Calculated properties

According to HSE06, HgNa2SiS3Se (Cm) has a calculated band-gap energy of 2.19 eV.

According to GW (G0W0@r2SCAN), Al4GaSc3N8 (Cm) has a calculated minimum direct band gap of 4.525 eV.

At the r2SCAN+D3(BJ)-ATM level, In5AuSc (P4/mmm) (-1% strain applied along the [001] axis) shows a mean atomic volume of 23.0 Å³ per atom.

According to PBEsol, Ge10SiC (Cm) (at 1 GPa) has a density of electronic states g(E) within roughly 0.4 eV on either side of the Fermi level of 0.115 states/eV per atom.

At the vdW-DF-C09 level, MgCdCl2 (R-3m) shows a formation energy from the elements of -1.47 eV/atom.

According to r2SCAN, Cu2In2Sr3O5Se2 (I4/mmm) has a formation energy from the elements of -1.90 eV/atom.

According to DSH, α-GaAgO2 (-0.8% strain applied along the [0001] axis) has a calculated band-gap energy of 2.56 eV. When unstrained GaAgO2 (R-3m) is measured, the optical gap is 2.4 eV (powder, optical onset).

According to PBEsol+DMFT, Pt5Mn4 (I4/mmm) has a maximum dynamically screened moment of a d shell in the paramagnetic state of 3.802 μ_B and a largest instantaneous d-shell magnetic moment of 3.925 μ_B.

At the PBEsol level, FeKF6 (R-3) shows a mean atomic volume of 13.9 Å³ per atom.

At the MACE-MPA-0 (machine-learned potential) level, NbIrSi (Imma) shows a Voigt–Reuss–Hill shear modulus of 99.89 GPa, a Hill-averaged Young's modulus of 263.3 GPa, a Poisson's ratio from the Hill-averaged bulk and shear moduli of 0.318, a vL (polycrystal) of 5.666 km/s, a polycrystalline transverse sound velocity of 2.927 km/s and a Debye temperature (elastic) of 396.8 K.

According to r2SCAN, MnB (Cmcm) (-0.8% biaxial strain in the (010) plane) has a calculated band-gap energy of 0.00 eV. When unstrained MnB (Pnma) is measured, the band gap is 0 eV (a metal, no gap).

At the r2SCAN level, TaNaF6 (Fm-3m) ((111) in-plane biaxial strain of +1%) shows a strain energy of 0.005 meV per atom and a direction-averaged in-plane stress σip (positive for tension) of 0.233 GPa.

According to r2SCAN, Ni3AgSb2Bi (Cm) (-0.75% strain applied along the [001] axis) has a density of electronic states g(E) within roughly 0.2 eV on either side of the Fermi level of 0.409 states/eV per atom, a strain energy of 0.324 meV per atom and an axial stress under uniaxial loading (tensile positive) of -0.776 GPa.

According to LDA, AlGa2N2P (Imm2) ((010) in-plane biaxial strain of -0.5%) has a mean atomic volume of 13.5 Å³ per atom.

At the WC level, Cu4Lu4Se7S (Imm2) shows a calculated minimum direct band gap of 1.430 eV.

At the HSE06 level, ε-Bi2O3 (Pccn) shows a calculated band-gap energy of 3.28 eV. In experiments on Bi2O3 (phase not stated), the band gap is 2.8 eV (n-type).

According to r2SCAN, HfGeO4 (Cmmm) has a formation energy from the elements of -2.80 eV/atom.

According to r2SCAN+rVV10, Ag3NiPt2 (C2/m) (fixed Pt2NiCu3 cell) has a density of electronic states g(E) within roughly 0.2 eV on either side of the Fermi level of 0.466 states/eV per atom.

At the PET-OMAD-S (machine-learned potential) level, Sn3Ge6C (R3m) shows a formation energy from the elements of 0.40 eV/atom.

At the HSE06+D3 level, BiSeI (P21/m) shows a mean atomic volume of 36.7 Å³ per atom. In the lab, BiSeI (Pnma) shows a volume of 32.34 Å³/atom (293 K, diffraction).

According to RPA@r2SCAN, AlCu (R-3m) has a formation energy from the elements of -0.10 eV/atom. As measured, AlCu (C2/m) has a formation enthalpy of -9.8 kcal/mol, or -0.212 eV/atom (298 K).

At the r2SCAN+D3(BJ)-ATM level, Ba2Si3O8 (P21) (-1.5% biaxial strain in the (001) plane) (remark: without LO-TO splitting) shows a highest-frequency Γ mode without LO–TO splitting of 1170 1/cm.

At the mBEEF level, SnCa2O4 (Pnma) (remark: doubtful: it includes the strain energy of another functional's geometry) shows a formation energy from the elements of -2.63 eV/atom.

According to r2SCAN, CuCoSb3 (P63mc) has a density of electronic states g(E) within roughly 0.2 eV on either side of the Fermi level of 0.578 states/eV per atom.